DFT results

compound & space group & case & method & remark & result & lab value \\
\hline
Ir2PdRuGe4 & Pm, no. 6 & - & SevenNet-0 (machine-learned potential) & doubtful: it relaxed to a cell whose proportions differ from the given one's by over 8% & volume 16 Å³/atom & - \\
Ge2CO6 & C2, no. 5 & - & DFT (PBEsol) & - & mean distance from the Ge site to its 4 nearest neighbours 1.760 Å & - \\
Li2VNbO6 & P4/m & on the lattice of Li2TaNbO6 & DFT (PBE) & doubtful & mean electron effective mass 0.47 m_e & - \\
Al2GaInSe6 & R3, no. 146 & +1% uniaxial strain parallel to [11-20] & PET-MAD-S 1.6 (machine-learned potential) & - & energy relative to the unstrained cell 0.585 meV/atom; uniaxial stress, positive in tension 0.866 GPa & - \\
zinc-blende AlP & - & [110], [001] shear strain component = +3.38% & RPBE & - & lowest optical phonon at the zone centre (negative if imaginary) 415.2 cm⁻¹ & - \\
Fe4ZnCaO8 & R3m, no. 160 & - & rSCAN & doubtful: it includes the strain energy of another functional's geometry & formation energy -1.8 eV/atom & - \\
tetragonal BaTiO3 & P4mm & - & HSEsol & - & computed smallest direct gap 3.622 eV & smallest direct gap = 3.05 eV (tetragonal, single crystal, 298 K, from k^2 extrapolation, optical absorption edge) \\
rock-salt LaS & Fm-3m, no. 225 & biaxial ε_∥ = +2%, (001) plane & PET-OMat-S (machine-learned potential) & - & volume 26 Å³/atom & unstrained LaS (Fm-3m): volume = 25.08 Å³/atom (diffraction) \\
NiRhCo2P2 & P-62m, no. 189 & pressurized to 10 GPa & DFT (PBE) & - & computed band gap 0.0 eV & - \\
Ti3TaCo12 & R-3m & +2.4% biaxial strain in the (0001) plane & DFT-LDA & - & density of states within about 0.4 eV of the Fermi level 1.263 states/eV per atom; energy relative to the unstrained cell 19.82 meV/atom; mean in-plane stress, positive in tension 12.43 GPa & - \\
PdNiIn3 & P3m1 & +1.5% uniaxial strain along [0001], other dimensions held & PET-OMAD-S (machine-learned potential) & - & energy relative to the unstrained cell 2.448 meV/atom; uniaxial stress, positive in tension 2.746 GPa & - \\
TiHfSr2O6 & Amm2, no. 38 & biaxial ε_∥ = +1.5%, (100) plane & DFT (PBE) & - & lattice constant a 7.928 Å; lattice constant b 5.863 Å; lattice constant c 5.932 Å; density 5.994 g/cm³; mean distance to the nearest neighbour 2.073 Å; shortest distance from Sr to its first shell of neighbours 2.610 Å & - \\
Ba2ZrPbO6 & Fm-3m & on the lattice of Ba2ZrTiO6 & HSE06 hybrid DFT & - & computed smallest direct gap 4.770 eV & - \\
GaAlPBi & P1, no. 1 & - & PBE+D3 & - & computed band gap 0.0 eV & - \\
TiSnBa2O6 & Amm2, no. 38 & +3% uniaxial strain parallel to [010] & DFT (PBEsol) & - & computed smallest direct gap 2.531 eV & - \\
rhombohedral Bi2Se3 & R-3m & - & r²SCAN+rVV10 & - & lowest optical phonon at the zone centre (negative if imaginary) 40.19 cm⁻¹ & - \\